Simulation summary

When Pb2Rh (I4/mcm) is measured, the volume is 21.64 Å³/atom (diffraction). Pb2Rh (space group Cmce, No. 64) was studied in DFT-PBEsol, where its V/N equals 23 Å³/atom. Within DFT-PBEsol, Ag2Ge3Pd2Sr2Zn (space group P2, No. 3) (superlattice with a 2 + 2 repeat) is found to have a V/N of 20 Å³/atom. AgCu2I2Br2 (space group Cmm2) (1 + 1 superlattice) was studied in GFN1-xTB (tight binding), where its V/N equals 31 Å³/atom. Within DFT-PBEsol, AgAu (space group Pmma, No. 51) (superlattice with a 3 + 3 repeat) is found to have a V/N of 17 Å³/atom. Within SevenNet-l3i5 (machine-learned potential), Zr3Pt2Ni (space group P21/m) is found to have a V/N of 19 Å³/atom. GeMo2NbSiZr (space group P2_1, No. 4) (superlattice with a 2 + 2 repeat) was studied in r²SCAN+D3(BJ)-ATM, where its V/N equals 16 Å³/atom. BiBr2SbSr4 (space group P2_1/m, No. 11) (superlattice with a 2 + 2 repeat) was studied in PET-OMat-S (machine-learned potential), where its V/N equals 38 Å³/atom. PtSiTi (space group Pnma, No. 62) was studied in DFT-PBEsol, where its V/N equals 15 Å³/atom. Within DFT-PBEsol, Hf2InTi2 (space group Pmmn, No. 59) (superlattice with a 2 + 2 repeat) is found to have a V/N of 19 Å³/atom. AuCaCoGeSi (space group Imm2, No. 44) (superlattice with a 1 + 1 repeat) was studied in PET-OMat-S (machine-learned potential), where its V/N equals 18 Å³/atom.